Calculated properties

With vdW-DF-cx, we obtain for ordered Na2Se2.5S0.5 in Cm a heat of formation of -0.67 eV atom⁻¹.
With GGA-PBEsol, we obtain for Nb5TaAs3P3 in C2 an a-axis length of 4.786 Å, a lattice constant b of 11.44 Å and a unit cell dimension c of 7.545 Å.
With GGA-PBE, we obtain for the (10-10) surface of WN in P63/mmc (9.8 Å film) a surface energy of 1.10 J m-2.
With GGA-PBEsol, we obtain for AlPtCo2(110) surface in Pmmm (6.4 Å thick film) a mean NN distance of 2.481 Å, a slab thickness between the outermost nuclei of 4.676 Å and a minimum distance between any two atoms of 2.404 Å.
With GGA-PBE, we obtain for substitutional H on the C site (H_C) in CSi3 in R-3m (1 out of 8) (remark: doubtful) a density of electronic states g(E) within roughly 0.4 eV on either side of the Fermi level of 0.218 states/eV per atom.
With optB86b-vdW, we obtain for CrTaN2 in P3m1 a magnetization M of 0.35 μ_B/atom.
Calculations on Al2GaP2As(010) surface in Imm2 (9.8 Å thick film) with r2SCAN+D3(BJ) yield an EA of 4.47 eV.
Calculations on GaZnHf in P-62m with GGA-PBEsol yield a calculated E_gap of 0.00 eV.
With r²SCAN, we obtain for ScLaGe(100) surface in I4/mmm (6.5 Å thick film) a surface energy of 1.25 J m-2.
With GGA-PBE, we obtain for substitutional Te on the I site (Te_I) in rocksalt sodium iodide (x_Te = 6.25%) a total spin moment m_s of the cell of 1 Bohr magnetons and a maximum atom-resolved spin moment of 0.301 Bohr magnetons.
Calculations on a neutral vacant Si site (Va_Si) (site 1 of 2) in HfSi5N8 in I-4 (28-atom supercell) with GGA-PBEsol yield an avg. 1NN radial relaxation around the defect (+ outward, − inward) of -0.116 Å and a maximum host-atom displacement of 0.875 Å.
With GGA-PBEsol, we obtain for Si3C2Ge in C2 a calculated direct band gap of 0.363 eV.
With PET-OMat-S+D3(BJ) (machine-learned potential), we obtain for a free-standing 2D crystal of NiClBr in R3m (1L) a heat of formation of -0.69 eV atom⁻¹.
With rev-vdW-DF2, we obtain for Mo2WNbS8 in Pmm2 (remark: doubtful) a density of electronic states g(E) within roughly 0.4 eV on either side of the Fermi level of 0.245 states/eV per atom.
With GGA-PBEsol, we obtain for ordered In0.5Ga0.25Al0.25As(010) surface in Cm (10.4 Å thick film) an ionisation energy of 5.01 eV.
Calculations on ordered LaI1.5Br1.5 in P3 with HSE yield a calculated widest gap in the density of states around E_F of 3.664 eV and a calculated ε(lowest unoccupied) − ε(highest occupied) of 3.664 eV.
With GGA-PBEsol, we obtain for TiAl3-type Pd3V(100) surface (7.6 Å thick film) a calculated E_gap of 0.00 eV.
Calculations on ordered Sn0.25Si0.25Ge0.5 in P-4m2 with GGA-PBEsol yield an average volume per atom of 24.6 A^3/atom.
With GGA-PBE, we obtain for a neutral vacant S site (Va_S) in YRbS2 in R-3m (28-atom supercell) an avg. 1NN radial relaxation around the defect (+ outward, − inward) of 0.063 Å and a maximum host-atom displacement of 0.063 Å.
With r2SCAN+rVV10, we obtain for a neutral Cu vacancy in AlCu in P4/mmm (32-atom cell, Al-rich) an energy of formation of -0.11 eV.
With rev-vdW-DF2, we obtain for F on a lattice site (F_C) in rhombohedral graphite (carbon) (1 out of 32) an a-axis length of 2.464 Å, a unit cell dimension c of 10.41 Å, an average bond length at the dopant site (3 nearest neighbors) of 1.984 Å and a relative variation of the volume per atom of 4.210 %.
Calculations on NiAs-type SnPt(10-10) surface in P6_3/mmc (3.6 Å thick film) with WC yield a calculated E_gap of 0.00 eV. Experimentally, bulk SnPt (B8_1, P63/mmc) has a band gap of 0 eV (a metal, no gap).
Calculations on TaCu3SeS3 in R3m with rSCAN yield a m_e* of 1.17 m_0.
With r²SCAN, we obtain for ordered CdS0.2Te0.8(11-20) surface in R3m (9.2 Å thick film) an EA of 3.94 eV.
With vdW-DF-C09, we obtain for MnP-type nickel monosilicide(001) surface in Pnma (13.7 Å thick film) a density of electronic states g(E) within roughly 0.2 eV on either side of the Fermi level of 0.374 states/eV per atom.
With PW91, we obtain for a free-standing 2D crystal of PtHfS4 in P2/m (2-layer) (remark: doubtful: the cells may differ in a second way, such as a distortion that only some of them made, so their differences needn't come from the stated change) an EA of 5.24 eV.
With DFT-LDA, we obtain for substitutional Bi on the Se site (Bi_Se) in SnSSe in P3m1 (doped at 1 in 9, biaxially strained by -1.2% in the (0001) plane) (remark: doubtful: it includes the strain energy of another functional's geometry) an energy of substitution of 1.53 eV.
With HSEsol, we obtain for N substituting for C (site 3 of 5) in SiC in P3m1 (1 in 20) a calculated widest gap in the density of states around E_F of 1.929 eV and a calculated ε(lowest unoccupied) − ε(highest occupied) of 0.000 eV. Experiment gives undoped SiC (4H, P63mc) a band gap of 3.23 eV (indirect).
With PET-MAD-S 1.6 (machine-learned potential), we obtain for SnCuAg2 in Pmmn a heat of formation of 0.08 eV atom⁻¹.
Calculations on a sheet of 4H-PbI2 in P63mc (3 layers) with LDA (VWN) yield a calculated direct band gap of 2.175 eV. When PbI2 (P63mc) is measured, the optical gap is 2.58 eV (nanostructure, 3 layers, 3 nm, 4 K, exciton photoluminescence peak wavelength).
Calculations on CoYC2(010) surface in Amm2 (6.8 Å thick film) with r²SCAN yield an E_vac − E_F of 4.02 eV.
With DFT-LDA, we obtain for Al4CoLa(001) surface in Pmma (6.9 Å thick film) an E_vac − E_F of 3.38 eV.